DFT results

Crystal	Space group	System	Method	Cell volume per atom [Å3/atom]	observed
tetragonal VIr	-	-	GGA-PBEsol	13.5	volume 13.79 Å³/atom (diffraction)
La<sub>3</sub>O<sub>4</sub>Br	P4/mmm, no. 123	-	r²SCAN	20.1	-
LuScV<sub>2</sub>O<sub>8</sub>	I-4m2, no. 119	-	r²SCAN	12.2	-
B<sub>2</sub>NP	P-4m2, no. 115	-	WC	8.6	-
InAl<sub>2</sub>P<sub>3</sub>	I-4m2, no. 119	uniaxial [001] strain of +1%	GGA-PBEsol	22.0	-
YScIn2N4	R-3m	-0.8% uniaxial strain along [0001]	MACE-MPA-0 (machine-learned potential)	13.0	-
Pt<sub>3</sub>Au<sub>2</sub>	P-3m1, no. 164	(11-20)-plane biaxial strain: +2%	PET-OMAD-S (machine-learned potential)	16.1	-
TiHfPtSe<sub>6</sub>	P312, no. 149	-	vdW-DF2	26.4	-